Computed values

With PBEsol+D3(BJ), we obtain for CuAu-ordered GaAlN2 in P-4m2 a V/N of 10.8 A^3/atom.

With PET-OMAD-S (machine-learned potential), we obtain for Pt5Pd3Si8 in Pm ([001] axis strained uniaxially by -2%) a V/N of 14.7 A^3/atom.

Calculations on Pb2HfRuO6 in Fm-3m with DFT-PBEsol yield a V/N of 12.9 A^3/atom.

With r2SCAN+rVV10, we obtain for AuIn in Pm-3m a V/N of 20.3 A^3/atom.

With PBE+D3, we obtain for copper gallium oxide in P3m1 a V/N of 12.3 A^3/atom. Experiment gives CuGaO2 (R-3m) a volume of 11.32 Å³/atom (diffraction).

Calculations on MoVSe4 in P-6m2 with rev-vdW-DF2 yield a V/N of 20.3 A^3/atom.

Calculations on gray selenium (Se) with PET-MAD-S 1.6+D3(BJ) (machine-learned potential) (remark: doubtful: it relaxed to a cell whose proportions differ from the given one's by over 8%) yield a V/N of 27.5 A^3/atom. Experimentally, Se (P3221) has a volume of 27.10 Å³/atom (diffraction).

With SevenNet-0 (machine-learned potential), we obtain for NiAs2O6 in P-31m a V/N of 10.2 A^3/atom.

Calculations on Sc2Mn2N3Cl3 in P-6m2 with DFT-PBE yield a V/N of 16.3 A^3/atom.

Calculations on MgZnO2 in Cm ([100] axis strained uniaxially by -1%) with PET-OMat-S (machine-learned potential) yield a V/N of 12.3 A^3/atom.

With RPBE, we obtain for LuIn2Ga in P4/mmm a V/N of 23.6 A^3/atom.

Calculations on Li6TeO6 in R-3 with PET-MAD-S 1.6 (machine-learned potential) yield a V/N of 9.8 A^3/atom. Measurements on it find a volume of 9.70 Å³/atom (diffraction).

With DFT-PBE, we obtain for YCo9In2 in P4/mbm a V/N of 13.7 A^3/atom.

Calculations on AgH4YO4 in P2/m with SevenNet-l3i5+D3(BJ) (machine-learned potential) yield a V/N of 10.6 A^3/atom.

With DFT (r2SCAN), we obtain for gamma-molybdenum monocarbide in P-6m2 ([0001] axis strained uniaxially by -1%) a V/N of 10.3 A^3/atom.

With PET-OMat-S (machine-learned potential), we obtain for Nb2CoNi in Pmmm a V/N of 14.3 A^3/atom.

Calculations on ReMoO6 in Amm2 with DFT (LDA) yield a V/N of 11.6 A^3/atom.

Calculations on Sc2YAlO6 in R3 with DFT-PBE yield a V/N of 11.8 A^3/atom.

With GFN1-xTB (tight binding), we obtain for CuAgI2 in P-4m2 a V/N of 32.7 A^3/atom.

Calculations on tetragonal SrC2 in I4/mmm (+1.5% uniaxial strain along [110]) with PBEsol+D4 yield a V/N of 18.4 A^3/atom. Experimentally, unstrained SrC2 (I4/mmm) has a volume of 19.09 Å³/atom (diffraction).

With PBE+U, we obtain for Sr4V2AgO9 in Fmm2 a V/N of 14.1 A^3/atom.

With PET-MAD-S 1.6 (machine-learned potential), we obtain for NbW2Mo2 in Fmmm ([100] axis strained uniaxially by -1%) a V/N of 16.2 A^3/atom.

Calculations on ZrTi2N3 in P-3m1 (biaxially strained by +3% in the (10-10) plane) with PET-OMat-S (machine-learned potential) yield a V/N of 10.9 A^3/atom.

Calculations on TaVO5 in P21/m (biaxially strained by +3% in the (010) plane) with PET-OMat-S (machine-learned potential) yield a V/N of 13.9 A^3/atom. In experiments on unstrained TaVO5 (Pnma), the volume is 16.19 Å³/atom (diffraction).